Simulation summary

B2NP [P-6m2], P = 3 GPa by GFN1-xTB (tight binding) (remark: doubtful: it relaxed to a cell whose proportions differ from the given one's by over 8%) => mh* (harmonic average over directions) 0.205 m0
silver chromium disulfide (AgCrS2) [R3m], +1% (0001) biaxial strain by DFT-PBEsol => perpendicular strain ε⊥ along the (0001) normal -0.782 %
CaNa4CS [P-6m2] by PW91 (remark: doubtful) => DOS near EF (about ±0.2 eV) 0.120 states/eV per atom
Al5RuNi [R3m] by PET-OMat-S (machine-learned potential) => C44 31.73 GPa, Poisson's ratio (Voigt–Reuss–Hill average) 0.347, polycrystalline longitudinal sound velocity 5.844 km/s, vt (polycrystal) 2.830 km/s, θD from the mean sound velocity 386.6 K
LuAl2N3 [Immm] by MACE-MPA-0 (machine-learned potential) => GH 128.2 GPa, Young's modulus (Voigt–Reuss–Hill average) 323.9 GPa, Poisson's ratio (Voigt–Reuss–Hill average) 0.264, polycrystalline longitudinal sound velocity 7.365 km/s, vt (polycrystal) 4.172 km/s, θD from the mean sound velocity 637.2 K
W2MoS3Se3, sheet by DFT-PBE (remark: doubtful) => electron affinity (EA) 4.16 eV
Pb2HfSr3O9 [Cmmm] by DFT-r2SCAN => ρ 7.510 g/cc, mean nearest-neighbour distance 2.215 Å, cell parameter a 5.919 Å, lattice parameter b 17.86 Å, c-axis length 4.181 Å, mean distance d_avg of the 6 nearest atoms from the Pb site 2.123 Å
lithium hexafluoroarsenate (LiAsF6) [R-3] by PET-OMAD-S (machine-learned potential) => volume per atom 12.3 Å³ per atom
CoNiAl2 [P21], at 6 GPa by DFT-PBEsol => theoretical bandgap 0.00 eV
silica (SiO2) [P6222], uniaxial ε_[1-100] = -3.6%, ε⊥ = 0 by HSE06@PBE => theoretical Eg^dir 7.673 eV [expt.: unstrained SiO2 (P42/mnm): optical gap 8.75 eV (single crystal, 290 K, optical absorption threshold)]
CuNi2Co [P2/m], -3.6% (010) biaxial strain by EAM (force field) => ΔE vs. the undeformed cell 31.16 meV/atom, average in-plane stress (tensile positive) -12.64 GPa
NaTlF2 [R-3m] by DFT-PBEsol => formation enthalpy -2.12 eV atom⁻¹
HgZnS2 [R3m], +2% biaxial strain in the (0001) plane by HSE06@PBE => theoretical Eg^dir 1.259 eV
rhombohedral antimony [R-3m], -1.5% (0001) biaxial strain by DFT-PBE (remark: doubtful) => DOS near EF (about ±0.2 eV) 0.106 states/eV per atom
Cu2CN2 [I4/mmm], ε_biax = -2.25% in the (100) plane, all other strains zero by DFT-PBEsol (remark: without LO-TO splitting) => ω_max(Γ) 2023 cm⁻¹
TiGeO4 [P-4m2] by DFT-r2SCAN => theoretical Eg^dir 2.452 eV
cesium tin iodide (CsSnI3) [P4/mbm] by HSE06+D3(BJ) => theoretical Eg^dir 0.990 eV
SiGe9 [Imm2], -1.5% (100) biaxial strain by Tersoff (force field) => ΔE vs. the undeformed cell 5.838 meV/atom, average in-plane stress (tensile positive) -2.864 GPa
PbMgCu4 [P-6m2], P = 10 GPa by WC => DOS near EF (about ±0.2 eV) 0.174 states/eV per atom
Zr3Sr2BaO9 [P4/mmm] by SevenNet-l3i5 (machine-learned potential) => minimum optical phonon frequency ω_min at the Γ point (imaginary modes negative) -71.21 cm⁻¹
YGdO2 [R3m], -1% (0001) biaxial strain by MACE-MPA-0 (machine-learned potential) => ΔE vs. the undeformed cell 2.138 meV/atom, average in-plane stress (tensile positive) -1.804 GPa
monoclinic hafnia, -0.75% (001) biaxial strain by DFT-PBE => average in-plane stress (tensile positive) -3.104 GPa
Zr3HfO8 [Pmm2], +2% uniaxial strain along [001] by RPBE => mh* (harmonic average over directions) 1.299 m0
pyrite-type PtSb2 [Pa-3] by MACE-MPA-0 (machine-learned potential) => volume per atom 23.4 Å³ per atom [expt.: volume 22.28 Å³/atom (diffraction)]